{"compound": "ScAuAg", "space_group": "I4mm", "system": "-2% uniaxial strain along [110]", "method": "DFT (PBEsol)", "volume per atom [Å³/atom]": 17.7}
{"compound": "NbZr2C (niobium zirconium carbide)", "space_group": "Cmcm, no. 63", "method": "PET-MAD-S 1.6 (machine-learned potential)", "volume per atom [Å³/atom]": 17.0}
{"compound": "Ga5Al2SbAs6", "space_group": "R3m", "system": "+3% uniaxial strain along [11-20]", "method": "GFN1-xTB (tight binding)", "volume per atom [Å³/atom]": 24.3}
{"compound": "LaSc2NS2", "space_group": "P-3m1, no. 164", "method": "DFT (r2SCAN)", "volume per atom [Å³/atom]": 17.5}
{"compound": "Cu2Sb-type MnAlGe", "space_group": "P4/nmm", "method": "DFT (PBEsol)", "volume per atom [Å³/atom]": 14.4, "expt.": "volume = 15.15 Å³/atom (diffraction)"}
{"compound": "glaserite-type K3ScV2O8", "method": "PET-MAD-S 1.6+D3(BJ) (machine-learned potential)", "volume per atom [Å³/atom]": 15.0, "expt.": "volume = 15.36 Å³/atom (293 K, diffraction)"}
{"compound": "TaPd2Ni intermetallic", "space_group": "P4/mmm, no. 123", "system": "-2.4% equibiaxial strain in (001)", "method": "DFT (LDA)", "volume per atom [Å³/atom]": 13.5}
{"compound": "NbRhGe", "space_group": "F-43m", "method": "MS2", "volume per atom [Å³/atom]": 17.3}
{"compound": "In2Ga2AlAs3P2", "space_group": "Cm, no. 8", "method": "MACE-MPA-0+D3(BJ) (machine-learned potential)", "volume per atom [Å³/atom]": 23.9}
{"compound": "Ba2MgCdZn2Se6", "space_group": "C2/m, no. 12", "system": "-1.6% equibiaxial strain in (010)", "method": "DFT (PBEsol)", "volume per atom [Å³/atom]": 24.4}
{"compound": "ZrAuGa intermetallic", "space_group": "F-43m, no. 216", "method": "MS2", "volume per atom [Å³/atom]": 20.1}
{"compound": "In2MnZnF6", "space_group": "Fm-3m", "system": "+2% biaxial strain in the (110) plane", "method": "hybrid DFT (HSE06)", "volume per atom [Å³/atom]": 15.2}
{"compound": "Cs2AgRhH6 (cesium silver rhodium hydride)", "space_group": "P-3m1, no. 164", "method": "WC", "volume per atom [Å³/atom]": 17.3}
{"compound": "AgIn2AsS2", "space_group": "I-4m2, no. 119", "system": "at 1 GPa", "method": "DFT (LDA)", "volume per atom [Å³/atom]": 24.4}
{"compound": "Cu2ZnSnS4", "space_group": "I-42m", "system": "+0.75% uniaxial strain along [100]", "method": "N12", "volume per atom [Å³/atom]": 19.5, "expt.": "unstrained Cu2ZnSnS4 (I-4): volume = 20.02 Å³/atom (293 K, diffraction)"}
{"compound": "Ga7Sb5As2", "space_group": "R3m", "method": "DFT (r2SCAN)", "volume per atom [Å³/atom]": 27.1}
{"compound": "Ta3Nb3As3Sb2P", "space_group": "C2, no. 5", "system": "-0.75% equibiaxial strain in (001)", "method": "BEEF-vdW", "volume per atom [Å³/atom]": 18.5}
{"compound": "NbNi2 intermetallic", "space_group": "Immm, no. 71", "system": "+3.6% equibiaxial strain in (001)", "method": "vdW-DF-cx", "volume per atom [Å³/atom]": 13.2}
{"compound": "Pt2Cu intermetallic", "space_group": "P6_3/mmc, no. 194", "method": "EAM (force field)", "volume per atom [Å³/atom]": 13.5}
{"compound": "Ca3In2Al intermetallic", "space_group": "P4/mmm, no. 123", "method": "BEEF-vdW", "volume per atom [Å³/atom]": 28.3}
{"compound": "ordered GeS1.5Te0.5", "space_group": "Pmn2_1, no. 31", "method": "rev-vdW-DF2", "remark": "doubtful: it relaxed to a cell whose proportions differ from the given one's by over 8%", "volume per atom [Å³/atom]": 23.0}
{"compound": "W3VSi2C6", "space_group": "P3m1", "system": "at 10 GPa", "method": "hybrid DFT (HSE06)", "volume per atom [Å³/atom]": 11.2}
{"compound": "Ta4Nb4NiPd3 intermetallic", "space_group": "I4mm, no. 107", "system": "at 6 GPa", "method": "r2SCAN+SOC", "volume per atom [Å³/atom]": 16.1}
{"compound": "Mo2MnVPt4", "space_group": "Cmmm", "method": "N12", "volume per atom [Å³/atom]": 14.3}
{"compound": "FeIn", "space_group": "Pm-3m", "method": "DFT (LDA)", "volume per atom [Å³/atom]": 14.5}
{"compound": "Sc3NiGa3Si2 (scandium nickel gallium silicide)", "space_group": "P-62m, no. 189", "method": "DFT (PBEsol)", "volume per atom [Å³/atom]": 15.9}
{"compound": "W2Mo intermetallic", "space_group": "Cmmm, no. 65", "method": "GAM", "volume per atom [Å³/atom]": 15.8}
{"compound": "MgCd7SSe7", "space_group": "P3m1, no. 156", "system": "-1.5% equibiaxial strain in (0001)", "method": "DFT (r2SCAN)", "volume per atom [Å³/atom]": 27.6}
{"compound": "molybdenum mononitride (MoN)", "space_group": "P6_3/mmc, no. 194", "system": "+2.4% equibiaxial strain in (11-20)", "method": "DFT (LDA)", "volume per atom [Å³/atom]": 9.9, "expt.": "unstrained MoN (P63mc): volume = 10.01 Å³/atom (diffraction)"}
{"compound": "LiAgO2 (lithium silver oxide)", "space_group": "Pmna, no. 53", "method": "DFT (LDA)", "volume per atom [Å³/atom]": 11.0}
{"compound": "HgMg4STe4", "space_group": "R3m, no. 160", "method": "hybrid DFT (HSE06)", "volume per atom [Å³/atom]": 31.7}
{"compound": "Ba2SbNbO6", "space_group": "C2/m, no. 12", "method": "SCAN+rVV10", "volume per atom [Å³/atom]": 15.2}